Task: estimate the r2SCAN meta-GGA result for cubic KAuGe (P213, no. 198).
Answer: formation energy from the elements -0.29 eV atom⁻¹

Task: estimate the r2SCAN meta-GGA result for monoclinic Cs4NiPdSbP3 (P21/m, no. 11).
Answer: formation energy from the elements -0.59 eV atom⁻¹

Q: What does rev-vdW-DF2 give for orthorhombic InGaSe2S (Cmc21, no. 36)?
A: The formation energy from the elements is -0.57 eV atom⁻¹.

Q: What does HSE06 hybrid DFT give for monoclinic yttrium pyrogermanate (C2/m, no. 12)?
A: The formation energy from the elements is -2.72 eV atom⁻¹.

Task: estimate the r2SCAN+rVV10 result for orthorhombic Cs2ZnSnTe4 (Fddd, no. 70).
Answer: formation energy from the elements -0.77 eV atom⁻¹

Task: estimate the r2SCAN+U result for monoclinic Ga2AlV3O12 (C2/m, no. 12).
Answer: formation energy from the elements -2.42 eV atom⁻¹

Task: estimate the r2SCAN meta-GGA result for orthorhombic Cu2GaBS4 (Pna21, no. 33).
Answer: formation energy from the elements -0.57 eV atom⁻¹

Q: What does r2SCAN+rVV10 give for rhombohedral AlGeSe (R-3m, no. 166)?
A: The formation energy from the elements is -0.58 eV atom⁻¹.

Task: estimate the DFT (PBEsol) result for rhombohedral Ca2Sc3N4 (R-3m, no. 166).
Answer: formation energy from the elements -1.59 eV atom⁻¹

Q: What does vdW-DF-cx give for trigonal Ca4Zn2Te3 (P-3m1, no. 164)?
A: The formation energy from the elements is -1.17 eV atom⁻¹.

Q: What does r2SCAN meta-GGA give for CsInHf7O16 (P1)?
A: The formation energy from the elements is -3.43 eV atom⁻¹.

Q: What does r2SCAN meta-GGA give for tetragonal Pd5CuZn3 (I4mm, no. 107)?
A: The formation energy from the elements is -0.47 eV atom⁻¹.

Task: estimate the r2SCAN meta-GGA result for orthorhombic CaInGaO4 (Pnma, no. 62).
Answer: formation energy from the elements -2.33 eV atom⁻¹

Task: estimate the r2SCAN+rVV10 result for 1T-tin diselenide.
Answer: formation energy from the elements -0.44 eV atom⁻¹
In the lab, it shows a formation enthalpy of -120 kJ/mol (298 K, thermochemical tables).

Q: What does r2SCAN meta-GGA give for triclinic Be2VN3 (P1, no. 1)?
A: The formation energy from the elements is -1.08 eV atom⁻¹.

Q: What does HSE06 hybrid DFT give for hexagonal strontium aluminum tantalate (P63mc, no. 186)?
A: The formation energy from the elements is -3.09 eV atom⁻¹.